Calculated properties

We ran DFT (r2SCAN) on ordered In₀.₂₅Ga₀.₇₅Sb₀.₇₅As₀.₂₅ (space group Pmm2, #25) (ε_[100] = +0.75%, uniaxial) and found that its lattice constant a is 4.360 Å, its lattice constant b is 8.700 Å, its lattice constant c is 6.082 Å, its density is 5.500 g/cm³, its mean distance to the nearest neighbour is 2.603 Å and its shortest distance from As to its first shell of neighbours is 2.500 Å.
We ran DFT (r2SCAN) on RuIn3 (space group P42/mnm) and found that its lattice constant a is 7.021 Å, its lattice constant c is 7.299 Å, its density is 8.224 g/cm³, its mean distance to the nearest neighbour is 2.669 Å, its shortest distance from In to its first shell of neighbours is 2.652 Å and its longest distance from In to its first shell of neighbours is 2.784 Å. Experiment gives it a = 6.995, c = 7.236 Å (powder X-ray diffraction).
We ran DFT (r2SCAN) on zinc-blende InP and found that its lattice constant a is 5.907 Å, its density is 4.699 g/cm³, its mean distance to the nearest neighbour is 2.558 Å and its mean distance from In to its 4 nearest neighbours is 2.558 Å. As measured, InP (F-43m) has a = 5.87 Å (300 K) and a density of 4.79 g/cm³ (theoretical density).
When Mg₂Cd₄S₃Se₃ (space group P3m1, #156) (under biaxial strain of -1% in the (0001) plane) is calculated with DFT (r2SCAN), the lattice constant a is 4.166 Å, the lattice constant c is 20.70 Å, the density is 4.439 g/cm³, the mean distance to the nearest neighbour is 2.537 Å, the shortest distance from S to its first shell of neighbours is 2.450 Å and the longest distance from S to its first shell of neighbours is 2.549 Å.
When NaLaVO₄ (space group P4/nmm, #129) (ε_[001] = -0.75%, uniaxial) is calculated with DFT (r2SCAN) (remark: not the ground state), the lattice constant a is 3.776 Å, the lattice constant c is 12.55 Å, the density is 5.137 g/cm³, the mean distance to the nearest neighbour is 2.040 Å, the shortest distance from O to its first shell of neighbours is 1.668 Å and the longest distance from O to its first shell of neighbours is 2.861 Å.
When MgCd2HgTe4 (space group P-42m) (at 4 GPa) is calculated with hybrid DFT (HSE06), the lattice constant a is 6.347 Å, the lattice constant c is 6.375 Å, the density is 6.207 g/cm³, the mean distance to the nearest neighbour is 2.734 Å, the shortest distance from Mg to its first shell of neighbours is 2.715 Å and the longest distance from Mg to its first shell of neighbours is 2.715 Å.
We ran DFT (r2SCAN) on ScGaAl (space group Pmma) and found that its lattice constant a is 4.372 Å, its lattice constant b is 3.227 Å, its lattice constant c is 7.572 Å, its density is 4.404 g/cm³ and its mean distance to the nearest neighbour is 2.670 Å.
When GaBP2 (space group R3m) is calculated with r2SCAN+D3(BJ), the lattice constant a is 3.511 Å, the lattice constant c is 17.55 Å, the density is 3.790 g/cm³, the mean distance to the nearest neighbour is 2.067 Å, the shortest distance from P to its first shell of neighbours is 1.955 Å and the longest distance from P to its first shell of neighbours is 2.326 Å.
When W₂N (space group P6₃/mmc, #194) (under biaxial strain of -0.8% in the (0001) plane) is calculated with DFT (r2SCAN), the lattice constant a is 2.829 Å, the lattice constant c is 10.37 Å, the density is 17.64 g/cm³, the mean distance to the nearest neighbour is 2.173 Å, the shortest distance from N to its first shell of neighbours is 2.173 Å and the longest distance from N to its first shell of neighbours is 2.173 Å. Experiment gives unstrained W2N (Fm-3m) a density of 17.893 g/cm³ (X-ray density).
When 2H-MoTe₂ is calculated with rev-vdW-DF2, the lattice constant a is 3.549 Å, the lattice constant c is 14.10 Å, the density is 7.581 g/cm³, the mean distance to the nearest neighbour is 2.739 Å, the shortest distance from Te to its first shell of neighbours is 2.739 Å and the longest distance from Te to its first shell of neighbours is 2.739 Å. Measurements on it find a = 3.519, c = 13.964 Å (2H, slightly Te-deficient, MoTe2-x with x 0.01 to 0.1) and a density of 7.78 g/cm³ (hexagonal, powder, theoretical density from lattice constants).
When ordered Al₀.₅Sc₀.₅N (space group C2/m, #12) (under biaxial strain of +3% in the (100) plane) is calculated with DFT (r2SCAN), the lattice constant a is 15.66 Å, the lattice constant b is 3.124 Å, the lattice constant c is 5.445 Å, the density is 3.973 g/cm³, the mean distance to the nearest neighbour is 2.128 Å and the shortest distance from Al to its first shell of neighbours is 2.065 Å.
We ran DFT (r2SCAN) on Sc6Ga2N (space group Fm-3m) and found that its lattice constant a is 8.775 Å, its density is 4.160 g/cm³, its mean distance to the nearest neighbour is 2.369 Å, its shortest distance from Ga to its first shell of neighbours is 3.103 Å and its longest distance from Ga to its first shell of neighbours is 3.103 Å.
We ran DFT (r2SCAN) on V₆Pd₂CuAu (space group Amm2, #38) (ε_[001] = -1%, uniaxial) and found that its lattice constant a is 4.286 Å, its lattice constant b is 4.289 Å, its lattice constant c is 15.02 Å, its density is 9.373 g/cm³, its mean distance to the nearest neighbour is 2.572 Å and its shortest distance from Cu to its first shell of neighbours is 2.639 Å.
We ran DFT (r2SCAN) on LaPbSbO₆ (space group P312, #149) and found that its lattice constant a is 5.470 Å, its lattice constant c is 5.180 Å, its density is 6.975 g/cm³, its mean distance to the nearest neighbour is 2.069 Å, its shortest distance from Pb to its first shell of neighbours is 2.171 Å and its longest distance from Pb to its first shell of neighbours is 2.171 Å.
When La₂CoNiO₆ (space group R-3, #148) is calculated with DFT (r2SCAN), the lattice constant a is 5.477 Å, the lattice constant c is 13.10 Å, the density is 7.194 g/cm³ and the mean distance to the nearest neighbour is 2.013 Å.
When YScAu₂Ge₂ (space group P3m1, #156) (under biaxial strain of +0.8% in the (0001) plane) is calculated with DFT (r2SCAN), the lattice constant a is 4.409 Å, the lattice constant c is 7.109 Å, the density is 9.338 g/cm³, the mean distance to the nearest neighbour is 2.722 Å, the shortest distance from Sc to its first shell of neighbours is 2.873 Å and the longest distance from Sc to its first shell of neighbours is 3.562 Å.
We ran hybrid DFT (HSE06) on BeGaAlSe4 (space group I-4) and found that its lattice constant a is 5.432 Å, its lattice constant c is 10.68 Å, its density is 4.443 g/cm³, its mean distance to the nearest neighbour is 2.294 Å, its shortest distance from Al to its first shell of neighbours is 2.404 Å and its longest distance from Al to its first shell of neighbours is 2.404 Å.
When ordered Hf₀.₅Zr₀.₅TaGe (space group I4mm, #107) (ε_[110] = +1%, uniaxial) is calculated with DFT (r2SCAN), the lattice constant a is 3.883 Å, the lattice constant c is 14.77 Å, the density is 11.59 g/cm³, the mean distance to the nearest neighbour is 2.769 Å, the shortest distance from Ge to its first shell of neighbours is 2.778 Å and the longest distance from Ge to its first shell of neighbours is 2.826 Å.
When C₂INO (space group P-1, #2) (under an applied pressure of 8 GPa) is calculated with HSE06+D3, the lattice constant a is 3.632 Å, the lattice constant b is 6.680 Å, the lattice constant c is 6.969 Å, the density is 4.008 g/cm³, the mean distance to the nearest neighbour is 1.353 Å and the shortest distance from C to its first shell of neighbours is 1.153 Å.
We ran DFT (r2SCAN) on ordered In₀.₈Ga₀.₂As₀.₂Sb₀.₈ (space group Imm2, #44) (under an applied pressure of 6 GPa) and found that its lattice constant a is 4.368 Å, its lattice constant b is 4.366 Å, its lattice constant c is 30.88 Å, its density is 6.153 g/cm³, its mean distance to the nearest neighbour is 2.649 Å and its shortest distance from In to its first shell of neighbours is 2.599 Å.
When LaYMo2N6 (space group Pm) (-1.2% uniaxial strain along [001]) is calculated with DFT (r2SCAN), the lattice constant a is 5.678 Å, the lattice constant b is 3.790 Å, the lattice constant c is 7.853 Å, the density is 5.214 g/cm³, the mean distance to the nearest neighbour is 1.956 Å and the shortest distance from Y to its first shell of neighbours is 2.319 Å.
We ran hybrid DFT (HSE06) on CsAuMgTe₂ (space group Cmme, #67) (under biaxial strain of -3% in the (010) plane) and found that its lattice constant a is 6.785 Å, its lattice constant b is 15.83 Å, its lattice constant c is 6.637 Å, its density is 5.678 g/cm³, its mean distance to the nearest neighbour is 2.904 Å and its shortest distance from Te to its first shell of neighbours is 2.592 Å.
When CaCd₂Sb₂ (space group P-3m1, #164) is calculated with DFT (r2SCAN), the lattice constant a is 4.681 Å, the lattice constant c is 7.626 Å, the density is 5.833 g/cm³, the mean distance to the nearest neighbour is 2.958 Å, the shortest distance from Cd to its first shell of neighbours is 2.884 Å and the longest distance from Cd to its first shell of neighbours is 3.353 Å. Experimentally, it has a = 4.649, c = 7.597 Å (diffraction).
When NbAu₄ (space group I4/m, #87) is calculated with DFT (r2SCAN), the lattice constant a is 6.409 Å, the lattice constant c is 4.237 Å, the density is 16.81 g/cm³, the mean distance to the nearest neighbour is 2.844 Å, the shortest distance from Au to its first shell of neighbours is 2.843 Å and the longest distance from Au to its first shell of neighbours is 2.970 Å.